First-principles data

According to r²SCAN, CrRh3 (Pm-3m) has a largest atomic moment of 2.85 μB, a magnetisation of 0.00 T, a size of the spin polarisation at Fermi level of 0.00 % and a lead of parallel spins over the best other order of -41 meV per magnetic atom.

According to r²SCAN, TiNi (titanium nickelide) (I4/mmm, No. 139) has a largest atomic moment of 0.96 μB, a magnetisation of 0.00 T, a size of the spin polarisation at Fermi level of 0.00 % and a lead of parallel spins over the best other order of -17 meV per magnetic atom.

At the r²SCAN level, FeAl (iron monoaluminide) (P4/mmm, No. 123) shows a largest atomic moment of 2.26 μB, a magnetisation of 0.00 T, a size of the spin polarisation at Fermi level of 0.00 % and a lead of parallel spins over the best other order of -176 meV per magnetic atom. Experiment gives FeAl (Pm-3m) an ordered moment of 0 μB (for Fe).

At the r²SCAN+U level, Li₅Mn₃Ti₂O₁₀ (lithium manganese titanium oxide) (P1̄, No. 2) shows a largest atomic moment of 4.17 μB, a magnetisation of 0.00 T and a lead of parallel spins over the best other order of -31 meV per magnetic atom.

According to r²SCAN, Mn₂GaSi (manganese gallium silicide) (I4mm, No. 107) has a largest atomic moment of 2.74 μB, a magnetisation of 0.10 T and a size of the spin polarisation at Fermi level of 22 %.

According to r²SCAN, Fe₁₀AlB₃ (iron aluminum boride) (Fm3̄m, No. 225) has a largest atomic moment of 2.58 μB, a magnetisation of 1.81 T, a size of the spin polarisation at Fermi level of 30 % and a lead of parallel spins over the best other order of 181 meV per magnetic atom.

According to r²SCAN, KGdZn₂Ge₂ (potassium gadolinium zinc germanide) (P6₃/mmc, No. 194) (remark: the magnetic order is undecided) has a largest atomic moment of 7.11 μB, a magnetisation of 0.00 T, a size of the spin polarisation at Fermi level of 0.00 % and a lead of parallel spins over the best other order of 0.0 meV per magnetic atom.

At the r²SCAN level, Co2Sn (Cmcm) (remark: the magnetic order is undecided) shows a largest atomic moment of 1.75 μB, a magnetisation of 0.75 T and a size of the spin polarisation at Fermi level of 61 %. In the lab, Co2Sn (P63/mmc) shows a saturation moment per atom of 0.2667 μB (polycrystal, 10 K, magnetometry).

According to r²SCAN, the Mn-Ni-Al compound MnNi₄Al₃ (R3̄m, No. 166) (remark: the magnetic order is undecided) has a largest atomic moment of 3.63 μB, a magnetisation of 0.00 T, a size of the spin polarisation at Fermi level of 0.00 % and a lead of parallel spins over the best other order of -4 meV per magnetic atom.

At the r²SCAN level, Sr2ScRuO6 (P-1) shows a largest atomic moment of 1.54 μB, a magnetisation of 0.00 T and a lead of parallel spins over the best other order of -66 meV per magnetic atom. Measurements on Sr2ScRuO6 (P21/c) find an ordered moment of 1.97 μB (for Ru, 3 K, neutron powder diffraction).

According to r²SCAN+rVV10, Zn₂VO₄ (zinc vanadium oxide) (Imma, No. 74) has a largest atomic moment of 0.77 μB, a magnetisation of 0.00 T and a lead of parallel spins over the best other order of -18 meV per magnetic atom.

At the r²SCAN level, SrReO₄ (strontium rhenium oxide) (Pbcn, No. 60) (remark: the magnetic order is undecided) shows a largest atomic moment of 0.38 μB, a magnetisation of 0.13 T and a lead of parallel spins over the best other order of -1 meV per magnetic atom.

According to r²SCAN+U, Zn₂Fe₃CrO₈ (zinc iron chromium oxide) (R3̄m, No. 166) has a largest atomic moment of 4.01 μB, a magnetisation of 0.94 T and a lead of parallel spins over the best other order of -28 meV per magnetic atom.

At the r²SCAN level, KNa₂FeO₃ (potassium sodium iron oxide) (Pnma, No. 62) shows a largest atomic moment of 3.50 μB, a magnetisation of 0.00 T and a lead of parallel spins over the best other order of -231 meV per magnetic atom.

At the r²SCAN level, MgCo₂Si (magnesium cobalt silicide) (P4/mmm, No. 123) shows a largest atomic moment of 0.65 μB, a magnetisation of 0.00 T, a size of the spin polarisation at Fermi level of 0.00 % and a lead of parallel spins over the best other order of -19 meV per magnetic atom.

At the r²SCAN level, Mn2RuAl3 (Pmma) shows a largest atomic moment of 3.05 μB, a magnetisation of 0.00 T, a size of the spin polarisation at Fermi level of 0.00 % and a lead of parallel spins over the best other order of -51 meV per magnetic atom.